IrCo₇Si₄ (Pmm2, #25) / PET-OMat-S (machine-learned potential) / ΔHf -0.4 eV/atom
GaInNSb (R3m, #160) / rVV10 / density of states within about 0.2 eV of the Fermi energy 0.250 states/eV per atom
AlRh₂ (I4/mmm, #139) / AM05 / min. optical phonon freq. at Γ (imag. as negative) 128.0 1/cm
Ga₃N₂Sb (P3m1, #156), under biaxial strain of +0.75% in the (0001) plane / rev-vdW-DF2 / strain energy Es 1.354 meV atom⁻¹ / mean in-plane normal stress in the tension-positive convention 1.854 GPa
Ta₃SeI₇ (P6₃mc, #186), pressure: 4 GPa / PET-MAD-S 1.6+D3(BJ) (machine-learned potential) / min. optical phonon freq. at Γ (imag. as negative) 27.52 1/cm
Hf₃Ta₂Al₃ (P6₃/mcm, #193) / MACE-MPA-0 (machine-learned potential) (remark: without LO-TO splitting) / top zone-centre optical mode 295 1/cm
Pb5S2Se3 (R-3m), +1.5% uniaxial strain along [11-20] / DFT-PBE / reciprocal of the direction-averaged inverse hole effective mass 0.141 m_e / strain energy Es 1.111 meV atom⁻¹ / tension-positive uniaxial stress 0.841 GPa
Zr₃TiS₅Se₃ (P3m1, #156) / rVV10 (remark: doubtful: the gap is so narrow that the bands may be inverted) / conduction-band effective mass 0.90 m_e
CdZn₃S₂Te₂ (Cmm2, #35), under biaxial strain of +1% in the (010) plane / Stillinger-Weber (force field) / strain energy Es 1.977 meV atom⁻¹ / mean in-plane normal stress in the tension-positive convention 1.239 GPa
CrPtTe₄ (P2/m, #10) / DFT (LDA) / net magnetization 0.4 μ_B/atom
HfSnO₄ (P2₁2₁2, #18) / DFT-PBE (remark: doubtful: it includes the strain energy of another functional's geometry) / ΔHf -2.5 eV/atom
YAl5N6 (P2/m) / LAK (remark: doubtful: it includes the strain energy of another functional's geometry) / ΔHf -1.2 eV/atom
Ta2InC (P63/mmc) / PET-MAD-S 1.6 (machine-learned potential) / volume 16 A^3/atom
VMoS₃Se (P3m1, #156) / DFT (LDA) / net magnetization 0.1 μ_B/atom
ScMg2Se3F (P-6m2), -3% biaxial strain in the (0001) plane / DFT-PBE / computed minimum direct energy gap 1.306 eV
cubic SrF2 (Fm-3m), +0.5% biaxial strain in the (110) plane / DFT-PBE / static relative permittivity 8 [observed: unstrained SrF2 (fluorite, Fm-3m): static permittivity = 6.2 (298 K)]
MnBr₂, 2D sheet / DFT-r2SCAN / ionisation energy 6.5 eV
WMoTe₄ (P6̄m2, #187) / rev-vdW-DF2 / volume 26 A^3/atom
AgCuAl₂ (P4/mmm, #123) / MACE-MPA-0 (machine-learned potential) / volume 15 A^3/atom
Na₅LiS₆ (Amm2, #38) / PET-OMat-S (machine-learned potential) / ΔHf -0.8 eV/atom
Sn₇Si₅ (P3m1, #156) / DFT-PBE / volume 30 A^3/atom
YTiO₃ (Pm3̄m, #221) / PET-OMat-S (machine-learned potential) / volume 12 A^3/atom [observed: YTiO3 (Pnma): volume = 11.55 Å³/atom (293 K, diffraction)]
SrSe (Fm3̄m, #225), under +1.2% shear between [001] and [110] / DFT-r2SCAN / computed minimum direct energy gap 3.242 eV [observed: unstrained SrSe (NaCl structure, Fm-3m): smallest direct gap = 4.47 eV (2 K, at X)]
Mg2PBr (P3m1) / DFT-HSE06 / computed minimum direct energy gap 2.630 eV